Calculated properties

crystal	symmetry	system	method	remark	result	experiment
rhombohedral KNbO3	R3m	-	PET-OMAD-S (machine-learned potential)	-	bulk modulus B0 123 GPa	KNbO3 (Amm2): bulk modulus 142 GPa (high-pressure X-ray diffraction)
NbTaSe8	P422	-	PBE	-	lattice constant a 5.988 Å; unit cell dimension c 6.471 Å; density 6.482 g/cm³; average nearest-neighbor distance 2.598 Å; shortest Ta nearest-neighbour distance 2.689 Å; first-shell Ta bond distance (max.) 2.689 Å	-
Fe3Co7	P3m1	-	PBE	-	formation energy from the elements 0.06 eV/atom	-
cubic SrF2	Fm-3m	-	HSE06	-	theoretical direct gap Eg,dir 8.879 eV	-
Ga4Ti5	P63/mcm	uniaxial strain ∥ [0001]: +3%	optB88-vdW	-	DOS within ~0.4 eV of EF 1.117 states/eV per atom	-
Na6AsBi	P-6m2	-	PET-MAD-S 1.6 (machine-learned potential)	without LO-TO splitting	maximum zone-center phonon frequency (no LO-TO splitting) 211 cm^-1	-
SiGe	P3m1	-	LDA	-	theoretical VBM–CBM gap 0.33 eV	Si0.5Ge0.5 (alloy, amorphous): optical gap 1.43 eV (film, hydrogenated a-Si,Ge:H, about 50 at.% Ge, magnetron sputtered, Tauc plot)
Cr3Si-type Nb3Sb	-	-	PBE	-	atomic volume 18.5 Å³ per atom	volume 18.19 Å³/atom (diffraction)
ZrHf2S6	-	ultrathin sheet, -1% in-plane biaxial strain	PBE	doubtful	electron effective mass m* 0.42 m₀	-
TiFe2BaO6	R3	-	PBEsol	-	theoretical VBM–CBM gap 0.68 eV	-
AlGaN2	P3m1	uniaxial strain ∥ [11-20]: -1.5%	GW (G0W0@PBE)	-	theoretical direct gap Eg,dir 4.444 eV	-
Al3Mn	Pm-3m	-	PBEsol	-	density 4.063 g/cm³; average nearest-neighbor distance 2.698 Å; lattice constant a 3.815 Å; mean distance between the aluminum site and the 12 closest atoms 2.698 Å	Al3Mn (phase not stated): density 3.896 g/cm³ (X-ray)
Zn3Bi2S2Cl8	C2/m	-	HSE06@PBE	-	theoretical direct gap Eg,dir 3.815 eV	-
IrRhCo8	P3m1	-	PBE	-	lattice constant a 2.587 Å; unit cell dimension c 20.36 Å; density 10.79 g/cm³; average nearest-neighbor distance 2.500 Å; shortest Ir nearest-neighbour distance 2.587 Å; first-shell Ir bond distance (max.) 2.623 Å	-
CuPF4	Cmmm	external pressure of 12 GPa	PBEsol	-	lattice constant a 6.226 Å; length of lattice vector b 6.337 Å; unit cell dimension c 3.400 Å; density 4.221 g/cm³; average nearest-neighbor distance 1.891 Å; mean distance between the phosphorus site and the 6 closest atoms 2.002 Å	-
Nb2Ta3N5	Amm2	under biaxial strain of +0.5% in the (001) plane	r2SCAN	-	atomic volume 10.9 Å³ per atom	-
hcp Au	P63/mmc	-	MACE-MPA-0 (machine-learned potential)	-	elastic-constant Debye temperature TD 145.2 K	Au (3-layer polytype, Fm-3m): Debye temperature 170 K (calorimetric, Debye curve fitted where Cm = half of 3R)
HfZr2O6	C2	-	PBE	-	formation energy from the elements -3.23 eV/atom	-
Cu3PAs	P-6m2	-	PBE+D3	-	atomic volume 17.3 Å³ per atom	-
NbTiO4	Pca21	-3.6% biaxial (100) strain at constant perpendicular cell length	PBE	-	net spin moment 0.07 μB per atom	-
MnCoAs	P4/nmm	+2% biaxial strain in the (001) plane	PBEsol	-	net spin moment 1.05 μB per atom	-
rutile SnO2	P42/mnm	external pressure of 5 GPa	PBE	-	Voigt–Reuss–Hill shear modulus 85.85 GPa; isotropic Young's modulus in the Voigt–Reuss–Hill (VRH) scheme 225.1 GPa; elastic constant C11 233.8 GPa; elastic constant C12 173.8 GPa; elastic constant C13 149.3 GPa	SnO2 (P42/mnm) at ambient pressure: Young's modulus 263 GPa (298 K), C13 155.5 GPa (single crystal); SnO2 (cassiterite (rutile structure), P42/mnm) at ambient pressure: C11 261.7 GPa (298 K), C12 177.2 GPa (298 K); SnO2 (rutile, P42/mnm) at ambient pressure: shear modulus 101.8 GPa
PtMnTe2	P-3m1	uniaxial strain ∥ [11-20]: -1.5%	PBE	-	atomic volume 22.3 Å³ per atom	-
Fe6NbSi6	P6/mmm	constrained to the NbFe6Ge6 lattice	PBEsol	-	DOS within ~0.4 eV of EF 0.914 states/eV per atom; near-EF spin polarization -41.08 %; maximum local spin moment 1.342 μB	-